compound  space group  system  expt.  functional  result
calcite-type indium(III) borate  R3̄c, rhombohedral  -  band gap 5.4 eV (powder)  PBEsol  calculated widest band gap in the vicinity of the Fermi level 2.854 eV; calculated gap between the highest occupied and lowest unoccupied levels 2.854 eV
Sn₂SeS₃  P1, triclinic  -  -  LDA  electron effective mass m* 0.21 m₀
caesium bismuth bromide (Cs₃Bi₂Br₉)  P3̄m1, trigonal  -  -  PBEsol  heat of formation -1.4 eV atom⁻¹
scheelite-type zirconium orthogermanate  -  Ge-site Ga (Ga_{Ge}), 1 in 4  -  PBEsol  total spin moment ms of the cell 0.999 μB; largest local spin magnetic moment μ_spin 0.096 μB
NbTiCN  I4̄m2, tetragonal  -  -  PBEsol  average volume per atom 10 Å3/atom
TiZrSi₄  Amm2, orthorhombic  neutral Si-site vacancy (V_{Si}) (site 1 of 4), 30-atom cell, from the pure elements  -  r²SCAN  ΔEf 1.1 eV
Sn₂PdAu  P3̄m1, trigonal  (112̄0) surface plane, 6.3 Å film  -  PBE  work function φ 4.2 eV
In₂SbAs  P4̄m2, tetragonal  neutral Sb-site vacancy (V_{Sb}), 32-atom cell  -  PBE  mean outward relaxation of the nearest neighbours around the defect -0.208 Å; maximum host-atom displacement Δr_max 0.654 Å
NbTaN₂  P6̄m2, hexagonal  (112̄0) surface plane, 4.4 Å film  -  vdW-DF-cx  electronic density of states near the Fermi level (within about 0.2 eV) 0.793 states/eV per atom
sodium iodide (NaI)  Fm3̄m, cubic  (110) surface plane, 6.8 Å film  NaI (Fm-3m): electron affinity 1.5 eV  HSEsol  electron affinity χ 2.2 eV
B₂AsSb  R3m, rhombohedral  (112̄0) surface plane, 8.9 Å film  -  rSCAN  valence band maximum below the vacuum level 5.1 eV
GeSi₂N₄  Cc, monoclinic  -  -  PBE  unit cell dimension a 6.577 Å; length of lattice vector b 9.393 Å; cell parameter along the c axis 5.722 Å
SnGeSb4Te8  Cm  -  -  PBE+D3(BJ)  ρ 6.497 g cm⁻³; average nearest-neighbor distance 2.982 Å; unit cell dimension a 27.39 Å; length of lattice vector b 4.285 Å; cell parameter along the c axis 7.432 Å; conventional unit cell angle β 95.29 deg
bulk Janus 2H-MoSSe  -  S-site P (P_{S}), under +1.5% of biaxial strain in the (0001) plane, 1 in 8  -  PET-OMat-S+D3(BJ) (machine-learned potential)  substitution energy 1.5 eV
Cu3Se2  Cm  neutral O interstitial, 30-atom cell  -  PBE  electronic density of states near the Fermi level (within about 0.4 eV) 0.547 states/eV per atom
HfZrO4  Pmmn  (100) surface, 7.2 Å film  -  r2SCAN+D3(BJ)  calculated band gap 4.1 eV